## Be2CaP2 [P-3m1, trigonal], in the CaBe2As2 lattice
WC results
computed band gap: 0.77 eV

## fluorite-type SrCl2 [Fm-3m]
PBE+D3(BJ) results
computed band gap: 5.38 eV
experimental value: band gap = 7.5 eV (Cl K and L2)

## B3 BeTe
AM05 results
computed band gap: 1.92 eV
experimental value: band gap = 2.8 eV (zinc blende, 300 K, indirect, optical reflection)

## vacancy-ordered double perovskite SnRb2Cl6, at 2 GPa
HSE06@PBE results
computed band gap: 3.71 eV
experimental value: SnRb2Cl6 (Fm-3m) at ambient pressure: optical gap = 4.42 eV (powder, diffuse reflectance)

## cubic CdTe, uniaxial strain ∥ [001]: +3%, transverse dimensions constant
PBE0@PBE results
computed band gap: 2.02 eV
experimental value: unstrained CdTe (zincblende, F-43m): band gap = 1.43 eV (298 K)

## antiperovskite Sr3NSb, (111) biaxial strain, ε = +2.4%
DFT-HSE06 results
computed band gap: 0.93 eV
experimental value: Sr3NSb (Pm-3m): optical gap = 1.15 eV (at an unstated temperature, by diffuse reflectance, on a powder)

## B3 ZnO, -1.5% [111] uniaxial strain
GW (G0W0@PBE) results
computed band gap: 1.81 eV
experimental value: unstrained ZnO (zinc blende, F-43m): band gap = 3.27 eV

## CdI2-type ZnH2O2
GW (G0W0@PBE) results
computed band gap: 4.70 eV